{"compound": "Sb2S", "space_group": "P-3m1", "method": "optB86b-vdW", "volume [Å³ per atom]": 27.1}
{"compound": "tetragonal ZnP2", "method": "r²SCAN", "volume [Å³ per atom]": 19.7, "observed": "volume = 19.99 Å³/atom (diffraction)"}
{"compound": "monoclinic Zr2V2C3", "space_group": "No. 12", "method": "revTPSS", "volume [Å³ per atom]": 12.3}
{"compound": "tetragonal ThFe2Si2", "space_group": "No. 139", "method": "r²SCAN", "volume [Å³ per atom]": 16.4}
{"compound": "InGeO3", "space_group": "P-31m", "method": "r²SCAN", "volume [Å³ per atom]": 14.6}
{"compound": "wolframite-type GaTaO4", "space_group": "No. 13", "method": "HSE06", "volume [Å³ per atom]": 10.6}
{"compound": "tetragonal LaPd4Sb2", "space_group": "No. 136", "method": "r²SCAN", "volume [Å³ per atom]": 20.0}
{"compound": "monoclinic NaBi3Se5", "space_group": "No. 12", "method": "r2SCAN+rVV10", "volume [Å³ per atom]": 28.2}
{"compound": "monoclinic Ag3BiSe4", "space_group": "No. 12", "method": "r²SCAN", "volume [Å³ per atom]": 23.2}
{"compound": "trigonal Ba3CaIr2O9", "space_group": "No. 164", "method": "r²SCAN", "volume [Å³ per atom]": 14.0}
{"compound": "monoclinic TiW2O8", "space_group": "No. 13", "method": "HSE06", "volume [Å³ per atom]": 11.7}
{"compound": "pyrochlore Er2Hf2O7", "method": "HSE06", "volume [Å³ per atom]": 12.8}
{"compound": "famatinite Cu3SbS4", "space_group": "No. 121", "method": "r2SCAN+rVV10", "volume [Å³ per atom]": 19.1, "observed": "volume = 19.49 Å³/atom (diffraction)"}
{"compound": "tetragonal WSi", "space_group": "No. 129", "method": "r²SCAN", "volume [Å³ per atom]": 14.0}
{"compound": "orthorhombic In3AsSe3", "space_group": "No. 25", "method": "r²SCAN", "volume [Å³ per atom]": 30.0}
{"compound": "cubic CaCu3Ti4O12", "space_group": "No. 204", "method": "r²SCAN", "volume [Å³ per atom]": 10.1, "observed": "volume = 10.09 Å³/atom (diffraction)"}
{"compound": "orthorhombic SrRhBi2", "space_group": "No. 63", "method": "r2SCAN+rVV10", "volume [Å³ per atom]": 28.3}
{"compound": "triclinic Hg3Cd8OsSe12", "space_group": "No. 1", "method": "r2SCAN+rVV10", "volume [Å³ per atom]": 28.0}
{"compound": "orthorhombic LaNb3O9", "space_group": "No. 63", "method": "r²SCAN", "volume [Å³ per atom]": 13.4}
{"compound": "Na2AgAlP2", "space_group": "Ibam", "method": "r2SCAN+rVV10", "volume [Å³ per atom]": 19.3}
{"compound": "monoclinic Sn2Te5", "space_group": "No. 12", "method": "r²SCAN", "volume [Å³ per atom]": 32.2}
{"compound": "monoclinic WSi2O6", "space_group": "No. 15", "method": "r2SCAN+U", "volume [Å³ per atom]": 12.3}
{"compound": "Hf3Zn2Ga10Al", "space_group": "C2", "method": "r2SCAN+rVV10", "volume [Å³ per atom]": 16.6}
{"compound": "orthorhombic CuHgInTe3", "space_group": "No. 20", "method": "r2SCAN+rVV10", "volume [Å³ per atom]": 31.4}
{"compound": "rhombohedral CrHf3S8", "space_group": "No. 166", "method": "r2SCAN+rVV10", "volume [Å³ per atom]": 21.6}
{"compound": "rhombohedral TbB", "space_group": "No. 166", "method": "r2SCAN+rVV10", "volume [Å³ per atom]": 17.0}
{"compound": "triclinic PdAl8Si7O28", "space_group": "No. 1", "method": "r²SCAN", "volume [Å³ per atom]": 10.8}
{"compound": "Sc2BC2", "space_group": "I4/mmm", "method": "r2SCAN+rVV10", "volume [Å³ per atom]": 11.8}
{"compound": "hexagonal Zr2NiP2", "space_group": "No. 194", "method": "r²SCAN", "volume [Å³ per atom]": 16.1}
{"compound": "trigonal CsK2Sc(PO4)2", "space_group": "No. 164", "method": "r2SCAN+rVV10", "volume [Å³ per atom]": 14.5, "observed": "volume = 14.72 Å³/atom (293 K, diffraction)"}
{"compound": "orthorhombic LaZn3Ge", "space_group": "No. 63", "method": "r2SCAN+rVV10", "volume [Å³ per atom]": 18.9}
{"compound": "Ba2ZrS4", "space_group": "I4/mmm", "method": "r2SCAN+rVV10", "volume [Å³ per atom]": 27.7}